formula & symmetry & system & functional & remark & result & experimental value \\
\hline
C15 V2Ta & - & -2% uniaxial deformation along [110] & PET-OMat-S (machine-learned potential) & - & volume 15.1 Å3/atom & unstrained V2Ta (Fd-3m): volume = 15.29 Å³/atom (diffraction) \\
tetragonal NiCoIr10 & I4/mmm, No. 139 & - & optPBE-vdW & - & N(E) within ~0.4 eV of EF 1.182 states/eV per atom; degree of spin polarisation around EF -9.05 %; largest local spin magnetic moment μ_spin 1.413 μ_B; mixing energy relative to Ir5Ni and Ir5Co in the P4/mmm structure 5.800 meV per atom & - \\
monoclinic WVZr4N6 & C2/m, No. 12 & - & HISS & not the ground state & volume 11.2 Å3/atom & - \\
CdMoN2 & P63/mmc & - & r²SCAN & - & N(E) within ~0.2 eV of EF 0.090 states/eV per atom & - \\